| Compound | Symmetry | Case | Functional | Remark | Result | measured |
|---|---|---|---|---|---|---|
| Nb-Ga compound Nb3Ga | P4_2/n | - | DFT (PBEsol) | - | incompressibility 178 GPa | Nb3Ga (Pm-3n): bulk modulus 198 GPa (powder) |
| platinum digermanide | Pnnm | dilute-limit Fe incorporation | r2SCAN meta-GGA | - | Fe solution enthalpy 0.54 eV; enthalpy of solution of Fe at saturation 0.64 eV; Fe solute misfit volume ΔV -2.1 Å³; solute–vacancy binding energy of iron 0.19 eV | - |
| chalcopyrite silver gallium telluride | - | - | G0W0 from r2SCAN (with r2SCAN's spin-orbit coupling added) | - | theoretical energy difference between the lowest direct and fundamental quasiparticle gaps (G₀W₀ including spin–orbit coupling) 0.00 eV | - |
| Y2CoSn6 | Cmmm | (010) surface | r2SCAN meta-GGA | - | adsorption energy of intact H2 (r²SCAN) -0.19 eV | - |
| AgPb4 | Ccce | - | r2SCAN meta-GGA | - | ρ 10.68 g/cm^3; energy relative to the most stable decomposition products 52 meV per atom; E_coh 2.78 eV per atom; DOS at the Fermi level 0.49 per eV per atom | - |
| As1 C2 Mg2 P3 | C2 | no spin | HSE06 hybrid DFT | - | ΔE_f 0.17 eV per atom | - |
| Ba1 Bi1 K1 O6 W1 | F-43m | - | G0W0 with the Wannier-Mott model (from r2SCAN) | with the binding by the Wannier-Mott model | theoretical optical energy gap from BSE on top of G0W0 3.20 eV; energy of the lowest-lying direct excitonic state at the G₀W₀+BSE level 3.20 eV | - |
| La-Ir-Zn compound LaIr2Zn2 | I4/mmm | - | r2SCAN meta-GGA | - | ΔE_f -0.53 eV per atom | - |
| Ti-Zn-In compound Ti2Zn2In | Cmmm | (150) facet | r2SCAN meta-GGA | - | surface energy 1.41 J m⁻² | - |
| Ga10 O19 Si2 | Cmc2_1 | - | HSE06 hybrid DFT | - | ΔE_f -2.07 eV per atom | - |
| lead magnesium oxide Pb2MgO5 | Cmcm | - | r2SCAN meta-GGA | - | rigidity modulus 44 GPa; elastic modulus 118 GPa | - |
| AgZnGaS3 | I-42d | - | r2SCAN+rVV10 | - | ΔE_f -0.72 eV per atom | - |